DFT results

Within r2SCAN+rVV10, Ag₄TiSnS₆ (P3) is found to have a shear modulus of 20 GPa and a Young's modulus of 55 GPa.
The (010) surface of AlTeI (Pnma) was studied in r²SCAN, where its ionization energy equals 6.21 eV.
The point defect V_Bi[0] in bismuth sulphide (R3̄m) (at the Bi-rich extreme) was studied in r2SCANh, where its formation energy equals 2.90 eV.
Within r2SCAN+rVV10, KPaAs₂ (R3̄m) is found to have a volume of 29.4 Å³ per atom.
TmAgS₂ (P4̄2₁m) was studied in r²SCAN, where its density equals 6.72 g/cm³.
cerussite (lead(II) carbonate) (Pnma) was studied in r²SCAN, where its shear modulus equals 23 GPa and its Young's modulus equals 62 GPa.
Li₁₂Ca₆PbSi₅S₂₄ (P222) was studied in r2SCAN+rVV10, where its formation energy equals -1.47 eV per atom.
the ThW₆S₈(112̄0) surface (R3̄) was studied in r²SCAN, where its ionization energy equals 5.09 eV.
the La₂Zn₂O₂Te₂Se(102) surface (I4̄m2) was studied in r²SCAN (remark: may be polar), where its surface energy equals 0.67 J/m².
the NaLi₄Mg₄Zn₆Al₅Te₂₀(101) surface (I4̄) was studied in r²SCAN (remark: may be polar), where its surface energy equals 0.46 J/m².
Within r²SCAN, the KCuTiS₃(130) surface (Cmcm) is found to have an ionization energy of 4.51 eV.
the vanadium dioxide fluoride(230) surface (P2₁2₁2₁) was studied in r2SCAN+rVV10, where its surface energy equals 0.48 J/m².
Sb₂TeSe₂ (Pnma) was studied in HSE, where its calculated band gap equals 1.00 eV.
Within HSE, CuZn₂ScO₄ (P3̄m1) is found to have a calculated band gap of 2.78 eV.
the Sc₁₀Zr₅Ru₁₀Ag₉Ga(001) surface (I4) (slab: large) was studied in BEEF-vdW, on RPBE's structures, where its adsorption energy of H by BEEF-vdW equals -0.06 eV, its adsorption energy of CO by BEEF-vdW equals -0.29 eV and its adsorption energy of H less that of CO by BEEF-vdW equals 0.23 eV.
barium yttrium niobate (Fm3̄m) was studied in G0W0 from r2SCAN (with r2SCAN's spin-orbit coupling added), where its calculated least direct gap by G0W0 with spin-orbit coupling equals 4.92 eV and its calculated excess of the least direct gap over the band gap by G0W0 with spin-orbit coupling equals 0.00 eV.
When Ag (Fm-3m) is measured, the volume is 17.05 Å³/atom (293 K, diffraction). metallic silver (C2/m) was studied in r2SCAN+rVV10, where its volume equals 18.3 Å³ per atom.
Sc₃SbTe (Pnma) was studied in GGA-PBEsol, where its magnetic moment equals 0.00 μB per atom.
SrCaScTaO₆ (Pc) was studied in r²SCAN, where its volume equals 12.7 Å³ per atom.
Within r²SCAN, IrPd₂₁Ge₈Te₆ (Cm) is found to have a density of 9.89 g/cm³, an energy above competing phases of 48 meV/atom, a cohesive energy of 4.25 eV/atom and a states at Fermi level of 0.32 per eV per atom.
Experimentally, ZnS (phase not stated) has an ionisation energy of 7.5 eV (photothreshold). the 4H-zinc monosulfide(112̄0) surface was studied in r²SCAN, where its ionization energy equals 6.39 eV.
Ca₂NiPdGe₂ (P4̄m2) was studied in r²SCAN, where its volume equals 20.2 Å³ per atom.
Within a search for surface states (r2SCAN), Ba₂Ge₃SiO₁₀ (C2/m) is found to have a calculated reach of empty surface states into the gap of 0.00 eV, a calculated reach of filled surface states into the gap of 0.00 eV and a calculated part of the gap that surface states fill of 0.00 eV.
Hf₂Al₂PbC₃ (R3̄m) was studied in r²SCAN, where its formation energy equals -0.51 eV per atom.
MoTe₁₅O₄₈ (R3̄) was studied in r2SCANh, where its calculated band gap with spin-orbit coupling equals 3.02 eV, its density equals 6.29 g/cm³ and its energy above competing phases equals 8 meV/atom.
InSn₂Te₂I (Cmcm) was studied in r2SCAN+rVV10, where its volume equals 33.1 Å³ per atom.
Within r2SCAN+U, Mg3VO4 (P2/c) is found to have a bulk modulus of 171 GPa.
When PbHfO3 (perovskite, Pbam) is measured, the band gap is 3.4 eV (optical measurement). Within HSE, lead hafnium oxide (R3c) is found to have a calculated band gap of 4.07 eV.
La₂WO₆ (C2/c) was studied in r²SCAN, where its magnetic moment equals 0.00 μB per atom.
Within r2SCAN+U, AgMg₈Ni₁₅O₂₄ (Cm) (remark: the magnetic order is undecided) is found to have a largest atomic moment of 1.67 μB, a magnetisation of 0.03 T and a lead of parallel spins over the best other order of -71 meV per magnetic atom.
In experiments on V2O5 (Pmmn), the volume is 12.91 Å³/atom (diffraction). beta-V2O5 (P21/m) was studied in r2SCAN+rVV10, where its volume equals 11.1 Å³ per atom.
Within r²SCAN, the KNaSnS₃(001) surface (Pnma) is found to have an ionization energy of 3.41 eV.